Simulation summary

Q: What does HSE06 hybrid DFT give for BiLaRa2O6 (No. 148)?
A: The calculated smallest valence-to-conduction band separation at the same k-point is 3.73 eV.

Task: estimate the DFT (PBE) result for EuOHCl (No. 186).
Answer: density 4.42 g/cm³, energy above the convex hull of competing phases 33 meV atom⁻¹ and E_coh 4.24 eV per atom

Q: What does DFT-LDA give for ZrLa3Sb5 (No. 193)?
A: The magnetization M is 0.00 Bohr magnetons per atom.

Q: What does optB86b-vdW give for alpha-tin(II) telluride?
A: The magnetization M is 0.00 Bohr magnetons per atom.

Task: estimate the r2SCAN+U result for UNa2F6 (No. 129) (remark: the magnetic order is undecided).
Answer: maximum local magnetic moment 1.68 Bohr magnetons, spontaneous magnetization 0.00 T and energy of the lowest non-ferromagnetic order relative to the ferromagnetic state 0.0 meV per magnetic atom

Q: What does r2SCAN meta-GGA give for MgTiN2 (R-3m)?
A: The E_f is -1.54 eV per atom.

Q: What does DFT (PBE) give for LaAsSe (No. 62)?
A: The atomic volume is 25.9 A^3/atom.

Q: What does r2SCAN+rVV10 give for Cu3Gd2Li15 (No. 123) (remark: the magnetic order is undecided)?
A: The magnetization M is 0.74 Bohr magnetons per atom.

Q: What does r2SCAN meta-GGA give for FeNiSr3O7 (No. 107)?
A: The E_f is -2.25 eV per atom.

Q: What does r2SCAN+rVV10 give for BaHgGeSe4 (Ama2)?
A: The compression modulus is 33 GPa.

Q: What does r2SCAN meta-GGA give for MnMg2NCl3 (No. 156)?
A: The atomic volume is 19.9 A^3/atom.

Q: What does the RPA on formation and cohesion (on PBEsol's orbitals) give for Ca2PN3 (No. 64)?
A: The RPA cohesive energy is 4.64 eV per atom and the formation energy E_f at the RPA level is -1.16 eV per atom.

Q: What does r2SCAN+rVV10 give for beta-cesium tin iodide?
A: The density is 4.57 g/cm³, the energy above the convex hull of competing phases is 20 meV atom⁻¹ and the E_coh is 2.77 eV per atom.

Task: estimate the rev-vdW-DF2 result for calcium selenogallate (CaGa2Se4) (No. 82).
Answer: calculated band-gap energy 2.02 eV

Q: What does r2SCAN meta-GGA give for Al3Zn2AuZr2 (No. 42)?
A: The E_f is -0.51 eV per atom.

Task: estimate the DFT (PBE) result for cesium hexafluorohafnate (Cs2HfF6) (No. 164).
Answer: atomic volume 21.1 A^3/atom
In experiments on Cs2HfF6 (P-3m1), the volume is 19.65 Å³/atom (diffraction).